First-principles data

Sr3RuSe6 (space group R-3c) by r²SCAN -> volume 26 Å3/atom
W₅TiNi₂ (space group P-4m2) by PET-OMat-S (machine-learned potential) -> volume 15 Å3/atom
Zn₃Sn₄GeO₈ (space group Pm), at 3 GPa by rev-vdW-DF2 -> volume 15 Å3/atom
SiMnSe4 (space group C2/m) by optPBE-vdW -> volume 22 Å3/atom
Fe₃Sn (space group P6₃/mmc) by GGA-PBEsol -> volume 13 Å3/atom [experiment: volume = 13.98 Å³/atom (diffraction)]
CsZnP (space group P-6m2), -1.6% uniaxial strain along [1-100] by GGA-PBEsol -> volume 27 Å3/atom
Hf4Si2CN (space group P-3m1) by MACE-MPA-0 (machine-learned potential) -> volume 15 Å3/atom
LaCoSi₂ (space group Cmcm) by SevenNet-l3i5 (machine-learned potential) -> volume 18 Å3/atom
ScNb₄Fe₅ (space group P4/mmm) by MACE-MPA-0 (machine-learned potential) -> volume 15 Å3/atom
Pb₂Si₇C (space group R3m) by GGA-PBEsol -> volume 21 Å3/atom
Mn₂Ru₄SiGe (space group P4/mmm) by GGA-PBEsol -> volume 13 Å3/atom
MnAg5 (space group Cmmm) by HSE -> volume 18 Å3/atom